{"compound": "tetragonal TaGe2", "space_group": "P4/nmm", "observed": "TaGe2 (P6222): volume 15.79 Å³/atom (diffraction)", "method": "PET-OMAD-S (machine-learned potential)", "cell volume per atom [Å3/atom]": 16.6}
{"compound": "tetragonal Pd5ZnAs", "space_group": "P4/mmm", "system": "cell parameters taken from MgPd5As", "method": "r2SCAN", "lowest q = 0 optical phonon frequency ν_opt (minus sign if imaginary) [cm⁻¹]": 79.84}
{"compound": "trigonal Rh2SrAs2", "space_group": "P3221", "method": "PBEsol", "lowest q = 0 optical phonon frequency ν_opt (minus sign if imaginary) [cm⁻¹]": 82.42}
{"compound": "tetragonal Sn3CdS4", "space_group": "P4/mmm", "method": "PBEsol", "lowest q = 0 optical phonon frequency ν_opt (minus sign if imaginary) [cm⁻¹]": 23.39}
{"compound": "orthorhombic CuNiRhHf", "space_group": "Pmmm", "system": "biaxial ε_∥ = +0.8%, (001) plane", "method": "GAM", "DOS within ~0.2 eV of E_F [states/eV per atom]": 0.318, "⟨v_F⟩ [10⁵ m/s]": 2.897, "ΔE vs. the undeformed cell [meV atom⁻¹]": 1.346, "avg. in-plane stress (+ = tension) [GPa]": 1.989}
{"compound": "rhombohedral Zn3CaSeTe3", "space_group": "R3m", "system": "at 2 GPa", "method": "SevenNet-l3i5 (machine-learned potential)", "cell volume per atom [Å3/atom]": 29.7}
{"compound": "cubic Li3Sb", "space_group": "Fm-3m", "system": "biaxial ε_∥ = +1%, (001) plane", "method": "PBEsol", "ΔE vs. the undeformed cell [meV atom⁻¹]": 0.447, "avg. in-plane stress (+ = tension) [GPa]": 0.455}
{"compound": "orthorhombic ZrTaSi", "space_group": "Fmmm", "method": "PBEsol", "remark": "doubtful: it relaxed to a cell whose proportions differ from the given one's by over 8%", "lowest q = 0 optical phonon frequency ν_opt (minus sign if imaginary) [cm⁻¹]": 120.6, "electron-phonon interaction constant lambda": 0.363, "mean free path l_e of conduction electrons at 300 K [nm]": 5.668}
{"compound": "trigonal ZnLiNaO2", "space_group": "P3m1", "method": "HSE06", "calculated minimum direct energy gap [eV]": 3.446}
{"compound": "trigonal Al2GaAs3", "space_group": "P3m1", "method": "r2SCAN-L", "calculated minimum direct energy gap [eV]": 1.410}
{"compound": "AgTlSe2", "space_group": "R-3m", "method": "r2SCAN+D3(BJ)", "formation energy from the elements [eV/atom]": -0.21}
{"compound": "cubic SnBa2SbO6", "space_group": "Fm-3m", "method": "vdW-DF-cx", "cell volume per atom [Å3/atom]": 15.1}
{"compound": "orthorhombic VScO2Cl2", "space_group": "Pmm2", "method": "HSE06+D3(BJ)", "magnetization M [Bohr magnetons per atom]": 0.33}
{"compound": "tetragonal ThHfCl8", "space_group": "I-4m2", "method": "r2SCAN+SOC", "cell volume per atom [Å3/atom]": 25.2}
{"compound": "Nb3Mo5", "space_group": "C2", "method": "HSEsol", "cell volume per atom [Å3/atom]": 15.9}
{"compound": "rhombohedral Ag3K2RbSb2", "space_group": "R-3m", "method": "PBEsol", "formation energy from the elements [eV/atom]": -0.32}